Computed values

Sn$_2$VTe$_3$S$_2$Se [P3m1]
functional: PBE+D3(BJ)
net spin moment: 0.14 μB per atom

manganese cobalt sulfide MnCoS [F$\bar{4}$3m]
functional: GGA-PBEsol
cell volume per atom: 12.7 Å³ per atom

SnGeSi2O8 [Imm2]
functional: GGA-PBEsol
heat of formation: -2.16 eV per atom

CuBiSeCl$_2$ [Cmcm]
functional: optB88-vdW
remark: doubtful
direction-averaged hole mass m$_h$ (harmonic mean): 1.218 m₀

zirconium manganese iron arsenide Zr$_2$Mn$_3$Fe$_9$As$_7$ [P$\bar{6}$]
functional: GGA-PBE
net spin moment: 0.82 μB per atom

platinum germanide PtGe$_2$ [Cmce]
functional: revTPSS
remark: doubtful: it includes the strain energy of another functional's geometry
heat of formation: -0.35 eV per atom

intermetallic IrNi$_2$Cu$_2$Al$_5$ [Cm]
functional: GGA-PBE
heat of formation: -0.49 eV per atom

MnRhNiSn [F-43m], at 5 GPa
functional: GGA-PBEsol
average DOS within approximately ±0.2 eV of the Fermi level: 0.723 states/eV per atom
⟨v$_F$⟩: 4.081 10⁵ m/s
spin polarization near the Fermi level: -31.50 %
largest local spin magnetic moment μ$_{spin}$: 3.540 μB

Zn$_2$SeTe [P3m1], +3% uniaxial strain along [0001]
functional: SevenNet-l3i5 (machine-learned potential)
cell volume per atom: 27.1 Å³ per atom

Se [C2/m]
functional: GGA-PBE
mass density: 5.653 g/cm3
average nearest-neighbour interatomic distance: 2.678 Å
cell parameter a: 6.946 Å
unit-cell edge length b: 3.872 Å
c-axis length: 5.178 Å
angle between the a and c axes of the conventional cell: 91.88 deg
experiment: Se (phase not stated): density = 4.79 g/cm³ (one of several solid forms)

InGaNSb [R3m], +0.8% biaxial strain in the (10-10) plane
functional: GGA-PBE
average DOS within approximately ±0.2 eV of the Fermi level: 0.249 states/eV per atom
half-trace of the in-plane stress tensor (compression negative): 0.638 GPa

hexagonal Ni$_2$In [P6$_3$/mmc]
functional: BLYP
remark: doubtful: the average over energy may be far from the value at the Fermi level itself, and can even change the other way
average DOS within approximately ±0.2 eV of the Fermi level: 0.640 states/eV per atom

B2 NiAl
functional: PET-OMat-S (machine-learned potential)
heat of formation: -0.66 eV per atom
experiment: formation enthalpy = -120 kJ/mol (give or take 0.041, by oxide melt solution calorimetry)

intermetallic Ni$_3$CuIn$_2$ [P$\bar{6}$m2], at 12 GPa
functional: GGA-PBEsol
cell parameter a: 4.178 Å
c-axis length: 5.088 Å
mass density: 10.13 g/cm3
average nearest-neighbour interatomic distance: 2.452 Å
shortest In–neighbor distance in the first coordination shell: 2.412 Å
maximum first-shell bond length around indium: 2.730 Å

gallium aluminum oxide GaAlO$_3$ [Cm], -1.5% biaxial strain in the (001) plane
functional: GGA-PBEsol
cell parameter a: 11.88 Å
unit-cell edge length b: 2.938 Å
c-axis length: 5.777 Å
mass density: 4.905 g/cm3
average nearest-neighbour interatomic distance: 1.821 Å
shortest O–neighbor distance in the first coordination shell: 1.774 Å

wurtzite SiC, -0.75% uniaxial strain along [11-20]
functional: GGA-PBEsol
direction-averaged hole mass m$_h$ (harmonic mean): 0.705 m₀
total energy per atom referenced to zero strain: 0.887 meV per atom
uniaxial stress (tension positive): -3.634 GPa
experiment: unstrained SiC (6H, P63mc): hole mass = 1 m_e

InScN2 [P3m1], +2% uniaxial strain along [1-100], other dimensions held
functional: rev-vdW-DF2
m$_e$*: 0.19 m₀

LaOCl [P4/nmm]
functional: DFT-LDA
cell parameter a: 4.034 Å
c-axis length: 6.763 Å
mass density: 5.744 g/cm3
average nearest-neighbour interatomic distance: 2.585 Å
experiment: a = 4.12, c = 6.882 Å (298 K, X-ray powder diffraction), density = 5.41 g/cm³ (PbFCl type, X-ray density from lattice constants, X-ray diffraction)

hafnium zirconium selenide HfZrSe$_4$ [R$\bar{3}$m]
functional: optB88-vdW
remark: doubtful: it includes the strain energy of another functional's geometry
heat of formation: -1.05 eV per atom

K$_2$MnPI [Ima2], +3% biaxial strain in the (100) plane
functional: GGA-PBE
remark: not the ground state
cell volume per atom: 35.9 Å³ per atom

InGaP2 [Cm], at 1 GPa
functional: r²SCAN
m$_e$*: 0.12 m₀
experiment: InGaP2 (alloy, F-43m): electron mass = 0.092 m_e (film, optically detected cyclotron resonance)

MoSeTe, sheet, +0.75% biaxial strain in its plane
functional: DFT-LDA
remark: doubtful: the gap is so narrow that the bands may be crossed or inverted
computed smallest valence-to-conduction band gap at the same k-point: 0.277 eV

scandium indium nitride Sc$_2$InN$_3$ [I4/mmm], -0.5% biaxial strain in the (001) plane
functional: GGA-PBE
total energy per atom referenced to zero strain: 0.750 meV per atom
half-trace of the in-plane stress tensor (compression negative): -1.822 GPa

TaSbO$_5$ [Amm2]
functional: GGA-PBE
remark: without LO-TO splitting
highest-frequency Γ mode without LO–TO splitting: 845 cm⁻¹